{"compound": "Al₂SiO₂N₂", "space_group": "Pm", "method": "r2SCAN", "formation energy [eV per atom]": -2.23}
{"compound": "PtK₂O₂", "space_group": "Immm", "method": "HSE06", "net magnetic moment [μB per atom]": 0.00}
{"compound": "Mg₃NaRbO₄", "space_group": "Cm", "method": "r2SCAN", "formation energy [eV per atom]": -2.33}
{"compound": "Ru₂LaP₂", "space_group": "I4/mmm", "method": "PBEsol", "density [g/cm³]": 7.85, "states at Fermi level [per eV per atom]": 0.48}
{"compound": "Tl2Fe3O3(SO4)2", "space_group": "P321", "method": "r2SCAN", "density [g/cm³]": 4.56, "cohesive energy [eV/atom]": 4.53, "states at Fermi level [per eV per atom]": 0.097}
{"compound": "antifluorite Li₂Te", "method": "r2SCAN+rVV10", "volume [Å³ per atom]": 22.7, "lab value": "volume 22.93 Å³/atom (diffraction)"}
{"compound": "SnZn₃O₂N₂", "space_group": "Pm", "method": "HSE06", "calculated least direct gap [eV]": 1.02}
{"compound": "alpha-SnSe", "method": "r2SCAN", "electronic permittivity by r2SCAN": 15.09, "lab value": "electronic permittivity 16 (single crystal, along c, 295 K, far-infrared reflectance)"}